compound & symmetry & method & volume [Å³ per atom] & observed \\
\hline
triclinic CaSi2O5 & - & r2SCAN & 10.3 & CaSi2O5 (C2/c): volume 10.00 Å³/atom (diffraction) \\
V5Ir & Cmmm & r2SCAN & 13.2 & - \\
pyrochlore Y2Hf2O7 & - & r2SCAN+rVV10 & 12.9 & - \\
AlSi31O64 & C2 & r2SCAN & 14.5 & - \\
CaIn2O4 & Fd-3m & r2SCAN+rVV10 & 14.2 & - \\
MgHg2 & I4/mmm & PBEsol & 21.1 & volume 21.60 Å³/atom (diffraction) \\
HfFeGe2 & Pbam & r2SCAN & 15.5 & - \\
Ca6GaN5 & P63/mcm & r2SCAN+rVV10 & 17.1 & - \\
yellow-phase CsSnI3 & - & HSE06+D3 & 41.7 & volume 43.59 Å³/atom (300 K, diffraction) \\
Y2MgCu2 & P4/mbm & r2SCAN & 21.6 & volume 21.76 Å³/atom (diffraction) \\
LaYO2(O2) & Cm & r2SCAN & 14.1 & - \\
Sr2MgPt7P3 & I-4m2 & r2SCAN & 17.5 & - \\